Crystal  Space group  Case  Functional  Remark  Result  measured
CdPbSe<sub>2</sub>  P-6m2  -  LDA  doubtful  average DOS within approximately ±0.2 eV of the Fermi level 0.047 states/eV per atom  -
ordered W<sub>0.25</sub>Mo<sub>0.75</sub>S<sub>2</sub>  P-6m2  ε_[11-20] = +1.5%, uniaxial  LDA  -  theoretical minimum direct energy gap 1.476 eV  -
Al<sub>2</sub>NbPt<sub>4</sub>Ti  P4/mmm  -  PET-OMat-S (machine-learned potential)  -  volume per atom 15.5 A^3/atom  -
ordered Mg<sub>0.5</sub>Zn<sub>0.5</sub>O  C2  -  r2SCAN+D3(BJ)  -  theoretical VBM–CBM gap 2.44 eV  Mg0.5Zn0.5O (alloy): band gap 4.5 eV (film, metastable solid solution)
CLi<sub>6</sub>S  P-6m2  +1.5% isotropic strain within the (0001) plane  r²SCAN  -  average DOS within approximately ±0.2 eV of the Fermi level 0.086 states/eV per atom  -
AgAl<sub>2</sub>Cu  Pmm2  ε_[001] = +1.5%, uniaxial  EAM (force field)  doubtful: it relaxed to a cell whose proportions differ from the given one's by over 8%  volume per atom 15.8 A^3/atom  -
N<sub>3</sub>Ta<sub>2</sub>Ti  I4/mmm  -  PBEsol  -  lowest zone-center optical phonon frequency (negative if imaginary) 90.14 1/cm  -
B<sub>5</sub>FeSi<sub>4</sub>  R3m  -  PBE  -  largest local magnetic moment (spin contribution) 1.470 μ_B  -
PtSi<sub>4</sub>Zr<sub>3</sub>  Pm  -  r²SCAN  doubtful: it includes the strain energy of another functional's geometry  E<sub>f</sub> -0.72 eV per atom  -
ordered Ge<sub>0.875</sub>Sn<sub>0.125</sub>  P3m1  +1.5% isotropic strain within the (0001) plane  GFN1-xTB (tight binding)  -  strain energy per atom 3.770 meV/atom; average in-plane stress (tensile positive) 1.622 GPa  -
L12 Fe<sub>3</sub>Ga  -  -  LAK  -  average DOS within approximately ±0.2 eV of the Fermi level 0.461 states/eV per atom; average Fermi velocity 4.236 10⁵ m/s; spin polarization around the Fermi energy -23.36 %; largest local magnetic moment (spin contribution) 2.697 μ_B  Fe3Ga (Fm-3m): ordered moment 2.18 μB (for Fe, 298 K, site D)
chalcopyrite magnesium silicon arsenide  I-42d  -  r²SCAN  -  volume per atom 23.4 A^3/atom  -
ordered GaTe<sub>0.25</sub>Se<sub>0.25</sub>S<sub>0.5</sub>  P3m1  -3.6% isotropic strain within the (0001) plane  PBE+D3(BJ)  without LO-TO splitting  highest Γ-point phonon frequency 354 1/cm  -
Sb  P63/mmc  -  PBE+D3(BJ)  -  volume per atom 26.0 A^3/atom  volume 25.11 Å³/atom (diffraction)
B2 AgMg  -  under 4 GPa pressure  PBE+D3  -  average DOS within approximately ±0.2 eV of the Fermi level 0.269 states/eV per atom; average Fermi velocity 13.70 10⁵ m/s  -
Au4CuIn2Sn  Pmm2  at 4 GPa  PBE+D3(BJ)  -  theoretical VBM–CBM gap 0.00 eV  -
boron arsenide  P6<sub>3</sub>/mmc  +1% biaxial strain in (0001), no Poisson relaxation  LDA  -  strain energy per atom 4.945 meV/atom; average in-plane stress (tensile positive) 4.532 GPa  -
Cd<sub>6</sub>S<sub>7</sub>Zn  Cm  -  PBEsol  -  unit cell dimension a 17.80 Å; cell length b 4.065 Å; c-axis length 9.989 Å; calculated density 4.782 g/cm^3; mean nearest-neighbour distance 2.467 Å; conventional unit cell angle β 112.1 °  -
AlN<sub>6</sub>Nb<sub>4</sub>V  P3m1  -  PBEsol  -  calculated density 7.508 g/cm^3; mean nearest-neighbour distance 2.113 Å; unit cell dimension a 2.980 Å; c-axis length 15.35 Å; Al-site bond length averaged over the 6 nearest neighbours 2.052 Å  -
ordered Sc<sub>0.5</sub>In<sub>0.5</sub>N  P4/mmm  -  LDA  -  E<sub>f</sub> -1.14 eV per atom  -
Cs3Rb2Br2I3  I4/mmm  +2.4% uniaxial strain along [001]  PBEsol  -  theoretical VBM–CBM gap 3.61 eV  -
O<sub>6</sub>PbSnTi<sub>2</sub>  P4/mmm  -  LDA (VWN)  -  theoretical VBM–CBM gap 1.27 eV  -
TiS2  P-3m1  on the lattice of TiSe2  PBE+D3(BJ)  -  mean nearest-neighbour distance 2.443 Å; S-site bond length averaged over the 3 nearest neighbours 2.443 Å  -
C<sub>12</sub>LiZn  P6/mmm  -  GFN1-xTB (tight binding)  -  theoretical VBM–CBM gap 0.00 eV  -